Calculated properties

compound  space group  system  functional  remark  result  experiment
ScVTe₁₀  -  atomically thin sheet  PBEsol  -  DOS within ~0.2 eV of E_F 0.390 states/eV per atom; spin polarisation near the Fermi level 36.63 %; largest single-site spin moment (m_max) 1.070 μ_B  -
ordered LaAuGe₀.₅Sn₀.₅  P3m1  -  PBE  doubtful  DOS within ~0.2 eV of E_F 0.158 states/eV per atom  -
TaWSe4  -  sheet, on the lattice of TaWS4  r2SCAN  -  DOS within ~0.2 eV of E_F 0.599 states/eV per atom  -
Ru₂Co  P3̄m1  same cell size and shape as Ru₂Pt  r2SCAN  -  DOS within ~0.2 eV of E_F 1.018 states/eV per atom; spin polarisation near the Fermi level -13.20 %; largest single-site spin moment (m_max) 2.037 μ_B  -
CdGe₂CuO₄  P4mm  at a pressure of 1 GPa  LAK  -  DOS within ~0.2 eV of E_F 0.129 states/eV per atom  -
ordered Hf₀.₅Ti₀.₅N  P4/mmm  -  rSCAN  -  DOS within ~0.2 eV of E_F 0.398 states/eV per atom; mean Fermi speed 7.535 10⁵ m/s  -
ordered Nb₀.₅Ta₀.₅C  P4/mmm  same cell size and shape as VTaC₂  LDA  -  DOS within ~0.2 eV of E_F 0.296 states/eV per atom; mean Fermi speed 9.272 10⁵ m/s  -
ordered Cd₀.₁Zn₀.₉  Amm2  -  PBEsol  -  DOS within ~0.2 eV of E_F 0.244 states/eV per atom  -
Au₂AgIn₂  P3m1  at a pressure of 4 GPa  r2SCAN+rVV10  doubtful  DOS within ~0.2 eV of E_F 0.335 states/eV per atom  -
CoNiCu  C2  (010) biaxial strain, ε = -3%  PBEsol  -  DOS within ~0.2 eV of E_F 1.156 states/eV per atom; spin polarisation near the Fermi level -72.35 %; largest single-site spin moment (m_max) 1.592 μ_B; mean biaxial stress (tension positive) -12.17 GPa  -
manganese mononitride  P6₃mc  -  WC  -  DOS within ~0.2 eV of E_F 0.787 states/eV per atom; mean Fermi speed 2.794 10⁵ m/s; spin polarisation near the Fermi level -42.20 %; largest single-site spin moment (m_max) 1.077 μ_B  MnN (theta-MnN, tetragonally distorted NaCl type, I4/mmm): ordered moment = 3.3 μB (for Mn, 300 K, neutron powder diffraction)
IrNiGe₂  Pmn2₁  (001) biaxial strain, ε = +1%  PBEsol  doubtful  DOS within ~0.2 eV of E_F 0.197 states/eV per atom  -